Task: estimate the HSE06 result for TlTaF8 in Fmm2.
Answer: computed minimum direct energy gap 5.73 eV and computed E_gap with SO coupling 5.45 eV

Q: What does PBEsol give for Nb5Ga2C4 in P6_3/mmc?
A: The average volume per atom is 13 Å³/atom.

Q: What does r2SCAN give for Cu in dilute solid solution in Hf2Ta2C3 in C2/m?
A: The solution enthalpy ΔH_sol of copper is 2.95 eV, the Cu dissolution enthalpy under solute-saturated conditions is 2.95 eV, the Cu impurity relaxation volume Ω_rel is -0.7 Å³ and the solution enthalpy difference (at saturation minus from the element) is 0.00 eV.

Q: What does r2SCAN give for Sc2CoIn in Fm-3m?
A: The rigidity modulus is 47 GPa and the Young's modulus (Y) is 120 GPa.

Task: estimate the r2SCAN+rVV10 result for Na2C2O4 in P-1.
Answer: formation energy -1.7 eV per atom
As measured, Na2C2O4 (P21/c) has a formation enthalpy of -1323 kJ/mol (powder, 298.15 K, solution calorimetry).

Q: What does r2SCAN give for GaRe2O6 in P-31m?
A: The theoretical density is 9.72 g/cm^3, the energy relative to competing phases is 104 meV/atom, the cohesive energy E_c is 5.58 eV per atom and the Fermi-level density of states is 0.53 per eV per atom.

Q: What does r2SCAN give for Li19Cd10In2Sn8SbS39 in P1?
A: The formation energy is -1.0 eV per atom.

Task: estimate the HSE06 result for Sr6Si2O9Te in Fm-3m.
Answer: computed energy band gap 5.2 eV

Q: What does r2SCAN give for the Zr6NiSb2 (11-20) surface in P-62m (without spin polarization)?
A: The E_surf is 1.6 J/m2.

Task: estimate the r2SCAN+D4 result for U3V2O11(SeO4)3 in C2.
Answer: bulk modulus K 23 GPa

Q: What does r2SCAN+rVV10 give for CdInF3 in P4/nmm?
A: The theoretical density is 6.24 g/cm^3, the energy relative to competing phases is -2 meV/atom and the cohesive energy E_c is 3.61 eV per atom.

Task: estimate the r2SCAN result for RhCuAs in P4/nmm.
Answer: theoretical density 9.57 g/cm^3, cohesive energy E_c 4.24 eV per atom and Fermi-level density of states 0.476 per eV per atom

Task: estimate the r2SCAN result for LaIr2Al9 in I4_1/amd.
Answer: formation energy -0.6 eV per atom

Q: What does r2SCAN give for Cu2SiS3 in Imm2?
A: The average volume per atom is 17 Å³/atom.

Task: estimate the r2SCAN result for LaRuGe in Pnma.
Answer: bulk modulus K 105 GPa

Q: What does r2SCAN give for NbMoS3 in P6_322?
A: The rigidity modulus is 82 GPa and the Young's modulus (Y) is 201 GPa.

Task: estimate the r2SCAN result for NaSr3CdAsS3 in R3m.
Answer: formation energy -1.8 eV per atom

Q: What does r2SCAN give for Fe2RhSi6 in Cmmm (no spin)?
A: The bulk modulus K is 184 GPa.

Q: What does r2SCAN+rVV10 give for ordered Zn2PBr0.5Cl0.5 in I-42m?
A: The average volume per atom is 22 Å³/atom.

Task: estimate the HSE06 result for 4H-InN in P6_3mc.
Answer: computed minimum direct energy gap 0.60 eV and computed E_gap with SO coupling 0.59 eV
Measurements on InN (phase not stated) find a band gap of 0.7 eV (typical value). Measurements on InN (wurtzite, P63mc) find a band gap of 0.7 eV (298 K, approximate).

Q: What does r2SCAN give for HfTaC2 in R-3m?
A: The formation energy is -0.9 eV per atom.

Task: estimate the r2SCAN result for NaFe10Co12Bi2 in Pmma.
Answer: formation energy -0.2 eV per atom

Task: estimate the HSE06 result for PbMg4O5 in I4/m.
Answer: computed energy band gap 2.9 eV

Q: What does HSE06 give for Mg3WN4 in Pmn2_1?
A: The average volume per atom is 13 Å³/atom.